DFT results

In$_{2}$AlP$_{3}$ (space group No. 119) by MACE-MPA-0 (machine-learned potential) => V/N 24.5 A^3/atom
T-lanthanum cuprate (space group No. 139) by PBE => crystallographic density D$_{x}$ 7.002 g/cc, average distance from each atom to its closest neighbor 2.138 Å, cell length a 3.814 Å, unit-cell parameter c 13.21 Å, mean distance between the copper site and the 4 closest atoms 1.907 Å; vs measured: a = 3.79, c = 13.19 Å (K2NiF4 type, oxygen excess delta, non-superconducting); La2CuO4 (Cmce): density 7.03 g/cm³ (single crystal, annealed in N2)
BiAlO3 (space group R3m), at 7.5 GPa by PBEsol => cell length a 5.276 Å, unit-cell parameter c 6.567 Å, crystallographic density D$_{x}$ 8.934 g/cc, average distance from each atom to its closest neighbor 1.933 Å, minimum distance from Bi to its nearest neighbors 2.298 Å, longest Bi–neighbour distance in the first coordination sphere 2.298 Å; vs measured: BiAlO3 (perovskite, R3c) at ambient pressure: density 8.201 g/cm³ (from unit-cell volume)
ZnSnO2 (space group Pm) by rev-vdW-DF2 => hole effective mass m$_{h}$* harmonically averaged over directions 0.886 m₀
SnPbCd$_{2}$Zn$_{4}$Te$_{8}$ (space group No. 6), (010) biaxial strain, ε$_{∥}$ = +2.4%, ε$_{⊥}$ = 0 by r2SCAN => calculated E$_{gap}$ 1.16 eV
Cd6S3Se2Te (space group Cm), -0.5% uniaxial strain along [100] by LDA (remark: doubtful: the gap is so narrow that the bands may be inverted) => hole effective mass m$_{h}$* harmonically averaged over directions 0.158 m₀
LiAg$_{2}$Pb (space group No. 225), keeping the LiAg$_{2}$Sn lattice by PBE => average distance from each atom to its closest neighbor 2.894 Å, mean distance between the lead site and the 8 closest atoms 2.894 Å
wurtzite-derived Zn$_{3}$WN$_{4}$ by PBE0@PBE => calculated E$_{gap}$ 4.62 eV; vs measured: band gap 4.0 eV (powder, diffuse reflectance)
Ru$_{3}$Cu$_{4}$Al$_{3}$ (space group No. 6) by PBEsol => V/N 12.8 A^3/atom
PtSeTe (space group P3m1), at 1.5 GPa by PBE+D3(BJ) => calculated E$_{gap}$ 0.00 eV
zinc-blende mercury selenide by PBE (remark: without LO-TO splitting) => top zone-centre optical mode 110 1/cm; vs measured: highest zone-centre phonon 132 cm⁻¹ (far-infrared reflectivity)
InB$_{2}$N$_{2}$Sb (space group No. 8), 6 GPa by PBEsol => cell length a 9.229 Å, b lattice parameter 2.615 Å, unit-cell parameter c 6.934 Å, crystallographic density D$_{x}$ 5.790 g/cc, average distance from each atom to its closest neighbor 1.712 Å, minimum distance from Sb to its nearest neighbors 2.257 Å
Ir7Pt (space group Cmmm), -1.2% biaxial strain in the (010) plane by rSCAN => density of states N(E) averaged over approximately E$_{F}$ ± 0.2 eV 0.938 states/eV per atom
Na$_{2}$TaNbO$_{6}$ (space group No. 146) by PBE => effective mass of electrons 0.73 m₀
ReCoNiAl (space group No. 99) by SevenNet-l3i5 (machine-learned potential) (remark: without LO-TO splitting) => top zone-centre optical mode 356 1/cm
Nb3TiO8 (space group Cmmm), -4.5% uniaxial strain along [010] by PBE => longest Ti–neighbour distance in the first coordination sphere 2.051 Å, mean transverse strain ε$_{trans}$ 1.264 %
alpha-cristobalite germanium dioxide, biaxially strained by -2.4% in the (001) plane by HSE06 => calculated lowest direct band-gap energy E$_{dir}$ 4.979 eV; vs measured: unstrained GeO2 (rutile, P42/mnm): band gap 4.6 eV
Ga$_{2}$PSb (space group No. 160), keeping the In$_{2}$PSb lattice by MACE-MPA-0 (machine-learned potential) (remark: without LO-TO splitting) => top zone-centre optical mode 262 1/cm
manganese(II) iodide (space group No. 12), uniaxial strain ε = +1.6% along [010] by SCAN => net spin moment 0.00 Bohr magnetons per atom
WTeO$_{6}$ (space group No. 14) by PBEsol (remark: doubtful) => minimum W–neighbor distance d$_{min}$ 1.897 Å
antiperovskite MnFe$_{3}$N by WC => density of states N(E) averaged over approximately E$_{F}$ ± 0.2 eV 1.413 states/eV per atom, degree of spin polarisation around E$_{F}$ -14.69 %, maximum local spin moment 3.433 μ_B
GeTiO$_{4}$ (space group No. 216), (001) biaxial strain, ε$_{∥}$ = -4.5%, ε$_{⊥}$ = 0 by PBE => lowest zone-center optical phonon frequency (negative if imaginary) -190.0 1/cm, direction-averaged optical dielectric constant 2.581, orientationally averaged refractive index in the long-wavelength limit 1.607, birefringence Δn (n$_{e}$ − n$_{o}$) 0.029
AuCoSn$_{2}$ (space group No. 156) by PBEsol => density of states N(E) averaged over approximately E$_{F}$ ± 0.4 eV 0.666 states/eV per atom
Ge$_{2}$SbScTe$_{5}$ (space group No. 156), uniaxial strain ε = -1% along [1$\bar{1}$00] by rev-vdW-DF2 => V/N 29.0 A^3/atom
WSi2 (space group Fm-3m) by PET-OMAD-S (machine-learned potential) => V/N 16.5 A^3/atom; vs measured: WSi2 (I4/mmm): volume 13.48 Å³/atom (diffraction)
La$_{2}$CrO$_{4}$ (space group No. 139) by PBEsol => crystallographic density D$_{x}$ 7.203 g/cc, average distance from each atom to its closest neighbor 2.081 Å, cell length a 3.844 Å, unit-cell parameter c 12.29 Å, mean distance between the chromium site and the 4 closest atoms 1.922 Å
AuGaSeTe (space group No. 187) by LDA => density of states N(E) averaged over approximately E$_{F}$ ± 0.2 eV 0.381 states/eV per atom
BST50 (space group No. 225), under uniaxial strain of -4.5% in the [111] direction, other dimensions fixed by PBEsol => hole effective mass m$_{h}$* harmonically averaged over directions 1.112 m₀, strain energy 29.77 meV atom⁻¹, σ (uniaxial, tension positive) -17.52 GPa
lanthanum yttrium oxide (space group No. 156), biaxially strained by -1% in the (10$\bar{1}$0) plane by PBEsol => unit-cell parameter c 5.852 Å, crystallographic density D$_{x}$ 6.307 g/cc, average distance from each atom to its closest neighbor 2.300 Å, minimum distance from O to its nearest neighbors 2.194 Å, longest O–neighbour distance in the first coordination sphere 3.097 Å, out-of-plane strain ε$_{⊥}$ for the (10$\bar{1}$0) orientation 1.336 %
Na$_{2}$Zn$_{2}$SiSe (space group No. 99), biaxially strained by +3% in the (001) plane by HSE06@PBE => calculated lowest direct band-gap energy E$_{dir}$ 0.985 eV
wurtzite SiGe by GFN1-xTB (tight binding) => polycrystalline P-wave velocity 5.910 km/s, transverse elastic wave velocity in the polycrystal 3.238 km/s, Debye temperature from elastic constants 377.1 K
beta-SnSe (space group Cmcm) by LDA => V/N 24.7 A^3/atom; vs measured: SnSe (Fm-3m): volume 27.27 Å³/atom (diffraction)